NbW3TiN5 [P3m1]; MACE-MPA-0 (machine-learned potential) (remark: without LO-TO splitting); highest-frequency Γ mode without LO–TO splitting: 576 1/cm
MoSeTe [P$\bar{6}$m2], +2.4% (0001) biaxial strain; DFT (LDA) (remark: without LO-TO splitting); highest-frequency Γ mode without LO–TO splitting: 325 1/cm
MgGa2As2 [R-3m]; DFT-PBE (remark: without LO-TO splitting); highest-frequency Γ mode without LO–TO splitting: 257 1/cm
Al6P2As3Sb [Cm]; DFT (r2SCAN) (remark: without LO-TO splitting); highest-frequency Γ mode without LO–TO splitting: 410 1/cm
CdI2-type nickel(IV) oxide; DFT (LDA) (remark: without LO-TO splitting); highest-frequency Γ mode without LO–TO splitting: 663 1/cm
TiBi2S6 [Fdd2]; DFT (LDA) (remark: doubtful: it relaxed to a cell whose proportions differ from the given one's by over 8%; without LO-TO splitting); highest-frequency Γ mode without LO–TO splitting: 528 1/cm
Ge$_{7}$Sn [P3m1]; PET-OMat-S (machine-learned potential) (remark: without LO-TO splitting); highest-frequency Γ mode without LO–TO splitting: 266 1/cm [experimental value: Ge0.875Sn0.125 (alloy, diamond cubic, biaxially strained, Fd-3m): highest zone-centre phonon = 295 cm⁻¹ (film, 125 K, Raman spectroscopy)]
Ru2IrCo [P3m1]; MACE-MPA-0 (machine-learned potential) (remark: without LO-TO splitting); highest-frequency Γ mode without LO–TO splitting: 238 1/cm
hafnium disilicide [Fddd]; DFT-PBE (remark: without LO-TO splitting); highest-frequency Γ mode without LO–TO splitting: 369 1/cm
CaGa2Si2 [P4mm]; PET-OMat-S (machine-learned potential) (remark: without LO-TO splitting); highest-frequency Γ mode without LO–TO splitting: 312 1/cm
NiAuPtFe [Pmmm]; EAM (force field) (remark: not the ground state; without LO-TO splitting); highest-frequency Γ mode without LO–TO splitting: 221 1/cm
Bi$_{3}$SbS$_{3}$Te$_{3}$ [R3m]; SevenNet-0+D3(BJ) (machine-learned potential) (remark: without LO-TO splitting); highest-frequency Γ mode without LO–TO splitting: 240 1/cm
HfO2 [Pa-3]; PET-OMat-S (machine-learned potential) (remark: without LO-TO splitting); highest-frequency Γ mode without LO–TO splitting: 678 1/cm [experimental value: HfO2 (monoclinic, P21/c): highest zone-centre phonon = 774 cm⁻¹ (highest Raman-active mode, Raman spectroscopy)]
zirconium(IV) silicate [F$\bar{4}$3m]; SevenNet-l3i5 (machine-learned potential) (remark: without LO-TO splitting); highest-frequency Γ mode without LO–TO splitting: 1033 1/cm [experimental value: ZrSiO4 (zircon, tetragonal, I41/amd): highest zone-centre phonon = 1008 cm⁻¹ (Raman spectroscopy)]
ScIn3Al2N6 [Cm]; PET-OMAD-S (machine-learned potential) (remark: without LO-TO splitting); highest-frequency Γ mode without LO–TO splitting: 684 1/cm
BC$_{2}$As [Pmm2], -1% (100) biaxial strain; DFT-PBEsol (remark: without LO-TO splitting); highest-frequency Γ mode without LO–TO splitting: 1000 1/cm
Ni$_{4}$TaTi [F$\bar{4}$3m]; MACE-MPA-0 (machine-learned potential) (remark: without LO-TO splitting); highest-frequency Γ mode without LO–TO splitting: 392 1/cm
Cd2I3Cl [R-3m], +1.6% biaxial strain in the (0001) plane; PBE+D3(BJ) (remark: without LO-TO splitting); highest-frequency Γ mode without LO–TO splitting: 169 1/cm
Al$_{2}$SeS, two-dimensional structure; PET-MAD-S 1.6 (machine-learned potential) (remark: without LO-TO splitting); highest-frequency Γ mode without LO–TO splitting: 457 1/cm
zinc pyroarsenate [C2/m]; DFT-PBEsol (remark: without LO-TO splitting); highest-frequency Γ mode without LO–TO splitting: 952 1/cm
Co$_{3}$Fe$_{2}$Mn [P4/mmm]; PET-OMat-S (machine-learned potential) (remark: without LO-TO splitting); highest-frequency Γ mode without LO–TO splitting: 280 1/cm
ZnCdF$_{4}$ [Cmmm], at 9 gigapascals; DFT-PBEsol (remark: without LO-TO splitting); highest-frequency Γ mode without LO–TO splitting: 552 1/cm
zinc blende mercury(II) telluride; DFT-PBEsol (remark: without LO-TO splitting); highest-frequency Γ mode without LO–TO splitting: 110 1/cm [experimental value: HgTe (zinc blende, F-43m): highest zone-centre phonon = 116 cm⁻¹ (film, 1.5 K, resonant Raman scattering)]
Zn2SeTe [P3m1], +3% uniaxial strain along [0001]; DFT (LDA) (remark: without LO-TO splitting); highest-frequency Γ mode without LO–TO splitting: 208 1/cm
Mo$_{3}$ZrC$_{2}$N$_{2}$ [P$\bar{3}$m1]; PET-OMAD-S (machine-learned potential) (remark: without LO-TO splitting); highest-frequency Γ mode without LO–TO splitting: 703 1/cm
HgCdSeTe [Pmm2]; PBE+D3(BJ) (remark: without LO-TO splitting); highest-frequency Γ mode without LO–TO splitting: 173 1/cm
rhombohedral In2GaAlO6 [R3]; MACE-MPA-0 (machine-learned potential) (remark: without LO-TO splitting); highest-frequency Γ mode without LO–TO splitting: 628 1/cm
Sb$_{2}$AlAs$_{3}$ [I$\bar{4}$m2]; DFT-PBE (remark: without LO-TO splitting); highest-frequency Γ mode without LO–TO splitting: 324 1/cm
magnesium silicon nitride [R3m]; DFT-PBEsol (remark: without LO-TO splitting); highest-frequency Γ mode without LO–TO splitting: 1045 1/cm [experimental value: MgSiN2 (wurtzite-derived orthorhombic, Pna21): highest zone-centre phonon = 1026 cm⁻¹ (powder, Raman)]
Cd$_{3}$Mg$_{3}$S$_{5}$Se [P3m1]; PET-OMAD-S (machine-learned potential) (remark: without LO-TO splitting); highest-frequency Γ mode without LO–TO splitting: 341 1/cm
NbLi$_{3}$S$_{4}$ [P$\bar{4}$3m], (001) biaxial strain, ε$_{∥}$ = +2.25%, ε$_{⊥}$ = 0; optB88-vdW (remark: without LO-TO splitting); highest-frequency Γ mode without LO–TO splitting: 478 1/cm
SnGeO$_{4}$ [P2$_{1}$/c]; PET-MAD-S 1.6 (machine-learned potential) (remark: without LO-TO splitting); highest-frequency Γ mode without LO–TO splitting: 736 1/cm